Computed values

crystal  space group  system  functional  remark  result  expt.
CoGa2O4  Imma  -  PBEsol  -  Co spin moment 2.41 Bohr magnetons  -
Co3Al2Si3O12  Ia-3d  -  PBE  -  calculated lowest direct bandgap 1.08 eV  -
rhombohedral bismuth(III) telluride  R-3m  at the r2SCAN+rVV10 geometry  r²SCAN+rVV10 with independent particles and G0W0's gap  -  optical permittivity ε$_{opt}$ 24.4  electronic permittivity = 50 (single crystal, along c, infrared optics)
YNiGe3  Cmmm  -  revPBE  -  lattice constant a 4.144 Å; b 21.809 Å; unit-cell edge length c 4.127 Å  a = 4.054, b = 21.52, c = 4.062 Å (orthorhombic SmNiGe3-type, 300 K, Cmmm setting, powder x-ray diffraction with Si reference, on the paper's own axes)
Ce1 Pt2  Fd-3m  -  r²SCANh  -  Ce spin moment 1.01 Bohr magnetons  -
RbClO$_3$ (rubidium chlorate)  R3m  -  RPBE  it relaxed far from the starting structure  formation energy per atom -0.61 eV atom⁻¹  formation enthalpy = -93.8 kcal/mol (298 K)
Nowotny–Juza lithium zinc nitride  -  -  vdW-DF-cx  -  lattice constant a 4.878 Å  a = 4.877 Å (fluorite type)
rock-salt NaCl  Fm-3m  -  r²SCAN+D4  -  V/N 21.8 Å3/atom  volume = 22.19 Å³/atom (diffraction)
As1 Cu1 Pb1 S3  Pmn2$_1$  -  BEEF-vdW  -  V/N 24.4 Å3/atom  volume = 22.44 Å³/atom (diffraction)
Ga1 Y1  Cmcm  -  PBEsol  -  V/N 23.2 Å3/atom  volume = 23.79 Å³/atom (diffraction)
ErVO4  I41/amd  -  vdW-DF2  -  lattice constant a 7.212 Å; unit-cell edge length c 6.407 Å  a = 7.1, c = 6.279 Å (zircon)
Ba2YCu4O8  Cmmm  -  r²SCAN+D3  -  calculated band gap 0.00 eV  -
rhombohedral boron carbide  -  structure relaxed at the r²SCAN level  r²SCANh  -  calculated lowest direct bandgap 2.46 eV  band gap = 2.0 eV (icosahedral)
CaFeSi2O6  C2/c  -  PBEsol, at 300 K with vibrations, on the crystal relaxed again in that  -  V/N 11.2 Å3/atom  volume = 11.35 Å³/atom (diffraction)
Ir1 Nb3  Pm-3n  -  BEEF-vdW  -  lattice constant a 5.171 Å  a = 5.135 Å (experimental value quoted from ICSD 640833)
FeGa$_3$ (iron trigallide)  P4$_2$/mnm  -  r2SCAN  -  cohesive energy per atom 3.40 eV atom⁻¹  -
Na2 O11 Ta4  R-3c  -  SCAN  -  formation energy per atom -2.97 eV atom⁻¹  -
gamma′-trinickel aluminide  -  -  optB88-vdW  -  effective isotropic shear modulus μ 84.1 GPa; effective isotropic Young modulus Y 219 GPa; orientation-averaged Poisson's ratio 0.302; C11 248 GPa; C12 152 GPa; C13 152 GPa  shear modulus = 77 GPa (γ', polycrystalline average), Young's modulus = 203.1 GPa (L1_2), Poisson's ratio = 0.305 (cubic L12, ceramic, 300 K), C11 = 224 GPa (single crystal), C12 = 148 GPa (quoted from Yoo)
Rb$_2$TeI$_6$ (rubidium hexaiodotellurate)  Fm-3m  -  B3LYP  -  calculated lowest direct bandgap 2.66 eV  -
K$_2$Te (potassium telluride)  Fm-3m  at the r2SCAN+rVV10 geometry  G₀W₀@r²SCAN  -  calculated lowest direct bandgap 4.07 eV  -
CdI2-type titanium ditelluride  -  -  HSE06  -  V/N 29.2 Å3/atom  volume = 26.76 Å³/atom (diffraction)
zinc-blende beryllium sulphide  F-43m  -  rev-vdW-DF2  -  lattice constant a 4.861 Å  a = 4.862 Å (zinc blende)
Ce1 Ru2 Si2  I4/mmm  -  vdW-DF2  -  V/N 18.6 Å3/atom  volume = 17.15 Å³/atom (diffraction)
double perovskite Ba$_2$EuSbO$_6$  -  -  r²SCANh  in its own antiferromagnetic order  net magnetic moment μ 0.00 μB per atom  -
CuSiO$_3$·H$_2$O  R-3  -  LDA  -  effective isotropic shear modulus μ 43.3 GPa; effective isotropic Young modulus Y 113 GPa; orientation-averaged Poisson's ratio 0.311; C11 161 GPa; C12 75.1 GPa; C13 61.8 GPa  -
spinel cadmium chromium selenide  -  -  r²SCANh  -  Cr spin moment 3.01 Bohr magnetons  -
rock-salt barium monoxide  Fm-3m  structure relaxed at the r²SCAN level  LC-ωPBE  -  calculated band gap 8.55 eV  band gap = 4.2 eV (single crystal)
rutile SnO2  P42/mnm  -  r²SCAN+rVV10  -  effective isotropic shear modulus μ 98.3 GPa; effective isotropic Young modulus Y 256 GPa; orientation-averaged Poisson's ratio 0.300; C11 259 GPa; C12 183 GPa; C13 156 GPa  shear modulus = 98 GPa (polycrystal, 293 K), Young's modulus = 262 GPa (single crystal, Voigt-Reuss-Hill average of ultrasonic elastic constants), Poisson's ratio = 0.29 (single crystal, Voigt-Reuss-Hill average of ultrasonic elastic constants), C11 = 262 GPa (single crystal, ultrasonic pulse superposition), C12 = 177.2 GPa (cassiterite (rutile structure), 298 K), C13 = 155.5 GPa (single crystal)
diyttrium carbide electride  -  -  BLYP  -  V/N 23.7 Å3/atom  volume = 22.71 Å³/atom (diffraction)
TlAgSe2  P-31m  -  AM05  -  net magnetic moment μ 0.00 μB per atom  -
rock-salt EuSe  Fm-3m  -  HSEsol  -  C33 120 GPa; C44 23.6 GPa; C66 23.6 GPa  C44 = 22.8 GPa (NaCl type, single crystal)
1T-TiS2  P-3m1  -  vdW-DF3-opt2  -  lattice constant a 3.383 Å; unit-cell edge length c 5.622 Å  a = 3.405, c = 5.69 Å (octahedral)